Crystal & Space group & Case & Functional & Remark & Result & expt. \\
\hline
KReF6 & Fm-3m & +3% uniaxial strain along [110] & WC & doubtful: the average over energy may be far from the value at the Fermi level itself, and can even change the other way & density of states within about 0.2 eV of the Fermi level 1.031 states/eV per atom & - \\
PbPt$_7$ & Fm$\bar{3}$m, #225 & +1% equibiaxial strain in (110) & GFN1-xTB (tight binding) & - & volume 17.8 Å³/atom & - \\
HfW$_2$S$_5$Te & Cm, #8 & - & r2SCAN+rVV10 & doubtful & electron effective mass 2.03 m_e & - \\
TaK$_2$Br$_6$ & Fm$\bar{3}$m, #225 & (001) biaxial strain, ε$_∥$ = +1.5%, ε$_⊥$ = 0 & LDA & - & density of states within about 0.2 eV of the Fermi level 0.964 states/eV per atom & - \\
Hf4FeZn & P4/mmm & - & PBEsol & - & density 12.88 g/cm³; mean distance to the nearest neighbour 2.792 Å; lattice constant a 3.142 Å; lattice constant c 10.91 Å; mean distance from the Hf site to its first shell of neighbours 2.997 Å & - \\
CuPt$_2$Ta & P4/mmm, #123 & - & PBEsol+SOC & - & calculated band gap 0.00 eV & - \\
Ga$_3$Ag$_7$ & C2/m, #12 & - & r2SCAN & - & volume 16.9 Å³/atom & - \\
TaNbS8 & P422 & - & LDA & - & density of states within about 0.2 eV of the Fermi level 0.229 states/eV per atom & - \\
Ba2SrSn2O7 & I4/mmm & at 15 GPa & MS-PBEl & - & calculated band gap 3.47 eV & - \\
Sr$_3$Fe$_3$Si$_2$NbO$_{14}$ & P321, #150 & 120° spin structure & LDA & doubtful: differences from other cells or methods may come from unequal k-meshes, smearings or other settings & largest spin moment on one atom 3.790 μB & Sr3Fe3Si2NbO14 (P321): ordered moment = 3.87 μB (for Fe, 1.8 K, neutron powder diffraction) \\
Ga$_2$B$_2$As$_3$Sb & P3m1, #156 & - & r2SCAN & - & lattice constant a 3.746 Å; lattice constant c 12.72 Å; density 5.455 g/cm³; mean distance to the nearest neighbour 2.240 Å; shortest distance from Sb to its first shell of neighbours 2.507 Å; longest distance from Sb to its first shell of neighbours 2.611 Å & - \\
Pd6PTe2 & I4mm & - & r2SCAN+rVV10+SOC & - & calculated band gap 0.00 eV & - \\